DFT results

With HSE06+D3, we obtain for HfZr3Se12 (space group Cm, No. 8) a computed direct gap Eg,dir of 1.391 eV.

Calculations on Cr3AgO8 (space group C2/m, No. 12) with MACE-MPA-0 (machine-learned potential) yield a cell volume per atom of 14.2 Å^3/atom.

With PBEsol, we obtain for YHfPt6 (space group P4/mmm) (remark: without LO-TO splitting) a top zone-centre optical mode of 205 cm⁻¹.

With HSE06+D3, we obtain for CS2 (space group Pbcn) a computed direct gap Eg,dir of 4.106 eV and an orientationally averaged effective hole mass (harmonic average) of 1.370 m_0.

Calculations on TiFe4Ir (space group F-43m, No. 216) (AFM ↑↑↓↓) with LDA (VWN) yield a magnetization M of 0.00 μB/atom.

With LDA, we obtain for Ta6FeP2 (space group P-62m, No. 189) (applied [1-100]–[11-20] shear of +3.38%) a computed VBM–CBM gap of 0.00 eV.

Calculations on Pt3Zn4 (space group R-3m, No. 166) with SevenNet-l3i5 (machine-learned potential) yield a second-order elastic constant C44 of 22.68 GPa, a Poisson's ratio from the Hill-averaged bulk and shear moduli of 0.427, a polycrystalline longitudinal elastic wave velocity vl of 3.712 km/s, a speed of sound (shear waves, polycrystal) of 1.324 km/s and a Debye temperature from elastic constants of 177.4 K.

Calculations on Cs2MgH4 (space group I4/mmm, No. 139) with PBEsol yield a cell volume per atom of 18.7 Å^3/atom. Measurements on Cs2MgH4 (Pnma) find a volume of 23.59 Å³/atom (diffraction).